Calculated properties

Task: estimate the PBEsol result for tetragonal TiRh2Al3 (space group P4/mmm).
Answer: ρ(300 K) 17.3 micro-ohm cm

Task: estimate the HSE06+BSE result for hexagonal Al3P2As (space group P6_3mc) (at the lattice parameters of Ga3P2As).
Answer: refractive index at λ = 589 nm from the Bethe–Salpeter equation 3.144

Q: What does BLYP give for rhombohedral ordered Cd0.25Zn0.75Se (space group R3m) (+2.4% equibiaxial strain in (11-20))?
A: The calculated minimum vertical band gap is 0.404 eV.
Measurements on Cd0.25Zn0.75Se (alloy, F-43m) find a band gap of 2.46 eV (film, 15 K, photoluminescence).

Q: What does HSE06 give for cubic Al2RuPd (space group Fm-3m) (at the lattice parameters of Hf2RuPd) (remark: doubtful)?
A: The mean Fermi speed is 4.515 10⁵ m/s.